First-principles data

LAK predicts that Al$_4$As$_3$P (space group P-43m) has a computed VBM–CBM gap of 2.10 eV. DFT-LDA predicts that HfSeTe (space group P2/m) has a computed VBM–CBM gap of 0.00 eV. HSE06@PBE predicts that the (11-20) surface of BaCO3 (space group R3m) (5.4 Å film) has a computed VBM–CBM gap of 5.62 eV. HSE06@PBE predicts that wurtzite ZnO has a computed VBM–CBM gap of 2.58 eV. When it is measured, the band gap is 3.4 eV. HSE06@PBE predicts that the TlBiTe$_2$ (11-20) surface (space group R-3m) (9.0 Å film) has a computed VBM–CBM gap of 1.01 eV. r²SCAN gives the (0001) surface of Ti2O3 (space group R-3c) (4.6 Å film) a computed VBM–CBM gap of 0.00 eV. When bulk Ti2O3 (α, R-3c) is measured, the band gap is 0.1 eV (approximate value). HSE06@PBE predicts that the γ-LiAlO$_2$ (001) surface (7.9 Å film) has a computed VBM–CBM gap of 5.40 eV. HSE06@PBE predicts that demicheleite-(Cl) (BiSCl) (space group Pnma) has a computed VBM–CBM gap of 2.49 eV. Experimentally, it has a band gap of 1.89 eV (experimental value quoted from Springer Materials). PBE+D3 predicts that the alpha-Li$_2$O (111) surface (16.0 Å film) has a computed VBM–CBM gap of 3.34 eV. In the lab, bulk Li2O (Fm-3m) shows a band gap of 8.0 eV (single crystal). rev-vdW-DF2 gives the In$_2$PAs (11-20) surface (space group R3m) (10.6 Å film) a computed VBM–CBM gap of 0.75 eV. GGA-PBEsol gives a two-dimensional crystal of Mo$_3$WTe$_8$ a computed VBM–CBM gap of 1.18 eV. revPBE gives the TaWMo (100) surface (space group Fmm2) (4.8 Å film) a computed VBM–CBM gap of 0.00 eV. HSE gives WZ AlAs a computed VBM–CBM gap of 2.44 eV. In experiments on AlAs (F-43m), the band gap is 2.16 eV (298 K). HSE06@PBE predicts that hexagonal GaN has a computed VBM–CBM gap of 2.92 eV. As measured, it has a band gap of 3.44 eV (2H, direct). HSE gives Cu2BrCl (space group Cm) a computed VBM–CBM gap of 2.27 eV. HSE06@PBE gives a two-dimensional crystal of Sn$_3$ZnO$_4$ (space group Amm2) (2 layers) a computed VBM–CBM gap of 1.99 eV. HSEsol gives InGa2Al3As6 (space group P1) a computed VBM–CBM gap of 1.46 eV. GGA-PBE gives Hf$_2$TaS$_5$Se (space group Cm) a computed VBM–CBM gap of 0.00 eV. rev-vdW-DF2 predicts that the Pt$_2$GeSi (010) surface (space group Pmc2$_1$) (18.1 Å film) has a computed VBM–CBM gap of 0.00 eV. PBE0 gives cubic perovskite CsCdBr$_3$ a computed VBM–CBM gap of 2.28 eV. In the lab, CsCdBr3 (P63/mmc) shows an optical gap of 4.1 eV (experimental value quoted from earlier work). r²SCAN predicts that SrCaTi$_2$O$_6$ (space group P4/mmm) has a computed VBM–CBM gap of 2.29 eV. r²SCAN gives the Sn$_3$SeTe$_2$ (11-20) surface (space group P-3m1) (6.7 Å film) a computed VBM–CBM gap of 0.00 eV. r2SCAN+D3(BJ) gives a sheet of Sb4SeTe5 (space group C2/m) (1 layer) a computed VBM–CBM gap of 0.76 eV. GGA-PBEsol predicts that the Cd$_2$SSe (11-20) surface (space group P3m1) (6.3 Å film) has a computed VBM–CBM gap of 1.86 eV.